Simulation summary

Q: What does LDA give for ordered ZnSe0.4Te0.6 (I-4m2)?
A: The energy of formation is -0.5 eV per atom.

Task: estimate the r2SCAN result for KAlRu2O6 (Imm2) (-1% biaxial strain in the (001) plane).
Answer: energy relative to the unstrained cell 2.124 meV/atom and mean in-plane stress, positive in tension -2.943 GPa

Task: estimate the HSE06@PBE result for high quartz (SiO2) (+1% strain applied along the [0001] axis).
Answer: calculated band gap 7.5 eV
Measurements on unstrained SiO2 (quartz, P3121) find a band gap of 9.0 eV (approximate).

Q: What does GW (G0W0@PBE) give for ordered Cd0.5Hg0.5S (P-4m2) (-2.25% equibiaxial strain in (001), other strain components zero)?
A: The calculated band gap is 0.8 eV.

Q: What does r2SCAN give for Cd3SSe2 (Cm) (remark: doubtful: it includes the strain energy of another functional's geometry)?
A: The energy relative to the Imm2 order is 1.735 meV/atom.

Task: estimate the r2SCAN result for InGaAlP3 (P3m1) (remark: without LO-TO splitting).
Answer: top optical phonon 441 cm⁻¹

Task: estimate the PBE result for LaAlO3 (I4/mcm).
Answer: energy relative to the R-3c structure 0.52 meV/atom

Task: estimate the PBEsol result for NbWS4 (P-3m1) (remark: doubtful).
Answer: density of states within about 0.4 eV of the Fermi level 0.351 states/eV per atom

Task: estimate the PBE result for ordered Sc0.5Ga0.5N (P3m1) ((11-20)-plane biaxial strain: +1%).
Answer: lattice constant a 3.410 Å, lattice constant c 5.366 Å, density 4.427 g/cm³, mean distance to the nearest neighbour 2.013 Å, shortest distance from Sc to its first shell of neighbours 2.061 Å and longest distance from Sc to its first shell of neighbours 2.163 Å

Task: estimate the SevenNet-l3i5 (machine-learned potential) result for ScGa2AlO6 (R3).
Answer: elastic constant C44 78.30 GPa, Poisson's ratio (Hill average) 0.307, longitudinal speed of sound in a polycrystal 7.790 km/s, transverse speed of sound in a polycrystal 4.109 km/s and elastic Debye temperature 632.1 K

Q: What does RPBE give for ordered Ru3Ge0.5Si0.5 (P4/mmm)?
A: The density of states within about 0.2 eV of the Fermi level is 1.661 states/eV per atom, the spin polarisation near the Fermi level is -7.83 % and the largest spin moment on one atom is 0.333 μB.

Task: estimate the PBE result for Pb2CoSe2Te (P3m1).
Answer: calculated band gap 0.0 eV

Q: What does r2SCAN give for a sheet of VOBr (on the lattice of TiOBr)?
A: The net moment is 0.7 μB per atom.

Task: estimate the PBE result for alpha-GaN (under 7.5 GPa).
Answer: volume 11 Å³ per atom
Experimentally, GaN (P63mc) at ambient pressure has a volume of 11.52 Å³/atom (diffraction).

Q: What does SevenNet-l3i5 (machine-learned potential) give for NbMoSe2Te2 (P2/m)?
A: The energy of formation is -0.5 eV per atom.

Task: estimate the r2SCAN+rVV10 result for ZrSe2 (Fm-3m).
Answer: calculated band gap 0.0 eV
Experimentally, ZrSe2 (P-3m1) has a band gap of 1.12 eV (single crystal, optical absorption).